{"compound": "Nd5Mn2Rh3", "space_group": "I213", "method": "PBE", "formation energy [eV/atom]": -0.35}
{"compound": "VSnS4", "space_group": "P3m1", "method": "PBE+D3(BJ)", "formation energy [eV/atom]": -0.65}
{"compound": "Mn2CuZn", "space_group": "P4/mmm", "method": "PBEsol", "formation energy [eV/atom]": 0.15}
{"compound": "Cs3YbF6", "space_group": "Fm-3m", "method": "PBE", "remark": "doubtful", "formation energy [eV/atom]": -3.07}
{"compound": "TaNb2HfC3", "space_group": "R3m", "method": "PBEsol", "remark": "doubtful: it includes the strain energy of another functional's geometry", "formation energy [eV/atom]": -0.67}
{"compound": "BiSb3SeTe5", "space_group": "Cm", "method": "PBE+D3(BJ)", "formation energy [eV/atom]": -0.12}
{"compound": "YTaS2", "space_group": "R-3m", "method": "PBE", "formation energy [eV/atom]": -1.05}
{"compound": "Ni2AsBr", "space_group": "P-4m2", "method": "PBEsol", "formation energy [eV/atom]": 0.00}
{"compound": "SnSi5Ge6", "space_group": "Pm", "method": "PBE", "formation energy [eV/atom]": 0.06}
{"compound": "LuMn4Si2", "space_group": "P42/mnm", "method": "PBE", "formation energy [eV/atom]": -0.42}
{"compound": "ordered Hf0.4Ti0.6O2", "space_group": "C2/m", "method": "PBEsol", "formation energy [eV/atom]": -3.17}
{"compound": "WMo5N6", "space_group": "C2/m", "method": "PBEsol", "formation energy [eV/atom]": -0.57}
{"compound": "ordered Hf0.5Zr0.5Se2", "space_group": "Pmmn", "method": "r2SCAN", "remark": "doubtful: it includes the strain energy of another functional's geometry", "formation energy [eV/atom]": -1.24}
{"compound": "ordered Mg0.25Cd0.25Zn0.5S", "space_group": "Cm", "method": "PBEsol", "formation energy [eV/atom]": -0.90}
{"compound": "AlGa5N6", "space_group": "P-6m2", "method": "PET-OMat-S+D3(BJ) (machine-learned potential)", "formation energy [eV/atom]": -0.29}
{"compound": "MnFePd6", "space_group": "P4/mmm", "method": "PBEsol", "formation energy [eV/atom]": -0.14}
{"compound": "B4N3P", "space_group": "P-6m2", "method": "r²SCAN+D3(BJ)", "remark": "doubtful", "formation energy [eV/atom]": -0.36}
{"compound": "β-MoNi4", "method": "SevenNet-0 (machine-learned potential)", "formation energy [eV/atom]": -0.14}
{"compound": "WMoIrO9", "space_group": "P4mm", "method": "PBE", "remark": "doubtful: it includes the strain energy of another functional's geometry", "formation energy [eV/atom]": -1.49}
{"compound": "HgZnS2", "space_group": "R-3m", "method": "PBE", "formation energy [eV/atom]": -0.18}
{"compound": "YAlS3", "space_group": "R-3c", "method": "r2SCAN", "remark": "doubtful: it includes the strain energy of another functional's geometry", "formation energy [eV/atom]": -1.68}
{"compound": "Sc2SnO5", "space_group": "Cmcm", "method": "PBEsol", "formation energy [eV/atom]": -2.92}
{"compound": "FePt3", "space_group": "P4/mmm", "method": "AM05", "formation energy [eV/atom]": -0.20, "experiment": "FePt3 (Pm-3m): formation enthalpy -82.6 kJ/mol (give or take 0.024)"}
{"compound": "CdHg4SeTe4", "space_group": "R-3m", "method": "r²SCAN+D3(BJ)", "remark": "doubtful: it includes the strain energy of another functional's geometry", "formation energy [eV/atom]": -0.14}
{"compound": "ordered InAs0.25Sb0.75", "space_group": "P-43m", "method": "r2SCAN", "formation energy [eV/atom]": -0.27}
{"compound": "B1 lanthanum mononitride", "method": "PBE", "formation energy [eV/atom]": -1.30, "experiment": "formation enthalpy -72 kcal/mol (NaCl type)"}
{"compound": "rocksalt yttrium monoarsenide", "space_group": "Fm-3m", "method": "PBE", "formation energy [eV/atom]": -1.57, "experiment": "formation enthalpy -324 kJ/mol (298 K, thermochemical tables)"}
{"compound": "WVS2Te2", "space_group": "P3m1", "method": "PBE+D3(BJ)", "formation energy [eV/atom]": -0.55}
{"compound": "Pb3Hf2TiO9", "space_group": "Pm", "method": "r2SCAN", "remark": "doubtful", "formation energy [eV/atom]": -2.76}
{"compound": "ordered Ge0.5Si0.5C", "space_group": "R3m", "method": "r2SCAN", "formation energy [eV/atom]": 0.00}
{"compound": "Pb2SSe", "space_group": "P4/mmm", "method": "PET-OMat-S (machine-learned potential)", "formation energy [eV/atom]": -0.55}
{"compound": "LiInCo4Se8", "space_group": "F-43m", "method": "PET-OMat-S (machine-learned potential)", "formation energy [eV/atom]": -0.42}